Calculated properties

When the point defect Va_Zr⁰ (3-fold site) in Zr4ZnO2 (P21/m, No. 11) (28-atom cell) is calculated with r2SCAN, the density of states N(E) averaged over approximately E_F ± 0.4 eV is 0.450 states/eV per atom. When hexagonal close-packed nickel is calculated with r2SCAN, the density of states N(E) averaged over approximately E_F ± 0.4 eV is 1.400 states/eV per atom, the degree of spin polarisation around E_F is -79.16 % and the maximum site-projected spin moment is 0.744 μ_B. Experiment gives Ni (Fm-3m) an ordered moment of 0.62 μB (for Ni, neutron scattering). When the point defect Fe_Al in Ti3AlC2 (titanium aluminium carbide 312) (P63/mmc, No. 194) (1 in 8) is calculated with r²SCAN+rVV10, the density of states N(E) averaged over approximately E_F ± 0.4 eV is 0.347 states/eV per atom, the degree of spin polarisation around E_F is 1.30 %, the net spin magnetisation per cell is 1.577 μ_B and the maximum site-projected spin moment is 2.942 μ_B. We ran GAM on Ba4Zn2AgAl (Pmm2) and found that its density of states N(E) averaged over approximately E_F ± 0.4 eV is 0.939 states/eV per atom. We ran BEEF-vdW on Na substituting for Sr (next to 8 Ag and 4 Zn) in Sr2Ag3Zn (Fmmm) (1 in 12) and found that its density of states N(E) averaged over approximately E_F ± 0.4 eV is 0.484 states/eV per atom. We ran PBEsol on V8AlGe2 (C2/m, No. 12) and found that its density of states N(E) averaged over approximately E_F ± 0.4 eV is 0.850 states/eV per atom, its isotropic shear modulus μ (Hill approximation) is 82.99 GPa, its aggregate Young's modulus Y (VRH) is 216.8 GPa, its Poisson's ratio (Voigt–Reuss–Hill average) is 0.306, its polycrystalline longitudinal sound velocity is 6.722 km/s and its transverse elastic wave velocity in the polycrystal is 3.554 km/s. We ran HISS on the point defect Va_Ge⁰ in LaZrGe (I4/mmm, No. 139) (30-atom cell) and found that its density of states N(E) averaged over approximately E_F ± 0.4 eV is 1.054 states/eV per atom. When HfNi4Al3 (P4/mmm, No. 123) is calculated with LDA, the density of states N(E) averaged over approximately E_F ± 0.4 eV is 0.531 states/eV per atom. When the point defect W_Mo (site 2 of 4) in TaMo15 (Pm-3m, No. 221) (1 in 30) is calculated with HSE06, the density of states N(E) averaged over approximately E_F ± 0.4 eV is 0.418 states/eV per atom. When the point defect Al_Si in IrPtSi4 (Fddd, No. 70) (1 in 16) is calculated with PBEsol, the density of states N(E) averaged over approximately E_F ± 0.4 eV is 0.249 states/eV per atom. We ran PBEsol on Sc3CuZn3Si2 (P31m, No. 157) and found that its density of states N(E) averaged over approximately E_F ± 0.4 eV is 0.317 states/eV per atom. When La2Rh3Zn (R-3m) is calculated with r²SCAN+SOC, the density of states N(E) averaged over approximately E_F ± 0.4 eV is 0.447 states/eV per atom. When a neutral O interstitial in BaMgAu2Zn2 (C2/m) (24-atom cell) is calculated with HSE06, the density of states N(E) averaged over approximately E_F ± 0.4 eV is 0.320 states/eV per atom. When SrMgPd2Hg (F222) is calculated with AM05, the density of states N(E) averaged over approximately E_F ± 0.4 eV is 0.363 states/eV per atom. We ran r2SCAN on Hf5Fe2Au (I4/mcm) and found that its density of states N(E) averaged over approximately E_F ± 0.4 eV is 0.789 states/eV per atom. We ran LDA on the point defect Va_Sb⁰ in a sheet of GaAl3N3Sb (32-atom cell) (remark: doubtful) and found that its density of states N(E) averaged over approximately E_F ± 0.4 eV is 0.159 states/eV per atom. When the point defect Te_P (9-fold site) in Pd2P (Cmc21, No. 36) (8.33% Te) is calculated with HISS, the density of states N(E) averaged over approximately E_F ± 0.4 eV is 0.234 states/eV per atom. When the point defect Va_Co⁰ in TiWCoPt (Pmmm, No. 47) (32-atom cell) is calculated with N12, the density of states N(E) averaged over approximately E_F ± 0.4 eV is 0.966 states/eV per atom. When ZrIrSb (P-42m, No. 111) is calculated with vdW-DF3-opt2, the density of states N(E) averaged over approximately E_F ± 0.4 eV is 0.361 states/eV per atom. We ran mBEEF on the point defect Si_Al in TiRuRhAl (F-43m, No. 216) (1 in 8) and found that its density of states N(E) averaged over approximately E_F ± 0.4 eV is 0.392 states/eV per atom. We ran PBEsol on 2H-tantalum(IV) selenide (P63/mmc, No. 194) and found that its density of states N(E) averaged over approximately E_F ± 0.4 eV is 0.659 states/eV per atom. When Al substituting for Nb in L12 NbRu3 (Pm-3m) (25% Al) is calculated with PBEsol+SOC, the density of states N(E) averaged over approximately E_F ± 0.4 eV is 1.172 states/eV per atom. When a neutral Ag vacancy in Rh2AgZn3 (Cmmm) (24-atom cell) is calculated with r²SCAN+D3(BJ)+SOC, the density of states N(E) averaged over approximately E_F ± 0.4 eV is 0.250 states/eV per atom. When a neutral Y vacancy in Y2Ir4GaGe3 (P-4m2) (30-atom cell) is calculated with r²SCAN+SOC, the density of states N(E) averaged over approximately E_F ± 0.4 eV is 0.431 states/eV per atom. We ran LDA on ScIr2In (Fm-3m, No. 225) (remark: doubtful: the average over energy may be far from the value at the Fermi level itself, and can even change the other way) and found that its density of states N(E) averaged over approximately E_F ± 0.4 eV is 0.358 states/eV per atom. We ran PBEsol on the point defect Pt_Si in Y5Si3 (P63/mcm, No. 193) (1 in 12) and found that its density of states N(E) averaged over approximately E_F ± 0.4 eV is 0.746 states/eV per atom. We ran r²SCAN+SOC on the point defect Va_Hf⁰ in ordered Hf0.5Ti1.5C (P-3m1, No. 164) (36-atom cell) and found that its density of states N(E) averaged over approximately E_F ± 0.4 eV is 0.744 states/eV per atom. When P substituting for As (site 1 of 3) in Zr2CuAs4 (P-4m2) (1 in 16) is calculated with r²SCAN+SOC, the density of states N(E) averaged over approximately E_F ± 0.4 eV is 0.233 states/eV per atom. We ran HSE06 on the point defect Va_Y⁰ (site 1 of 2) in SrY4Se5 (R-3m, No. 166) (30-atom cell) and found that its density of states N(E) averaged over approximately E_F ± 0.4 eV is 0.297 states/eV per atom. We ran HSE06 on the point defect Va_Al⁰ (site 1 of 4) in InAl2N2As (Cm, No. 8) (36-atom cell) (remark: doubtful: a label or description may not fit the structure that was computed) and found that its density of states N(E) averaged over approximately E_F ± 0.4 eV is 0.058 states/eV per atom. When the point defect H_i⁰ in Au4Al (I4/m, No. 87) (25-atom cell) is calculated with LDA, the density of states N(E) averaged over approximately E_F ± 0.4 eV is 0.265 states/eV per atom. We ran HISS on the point defect Bi_Cr in C15 NbCr2 (1 in 16) and found that its density of states N(E) averaged over approximately E_F ± 0.4 eV is 0.531 states/eV per atom.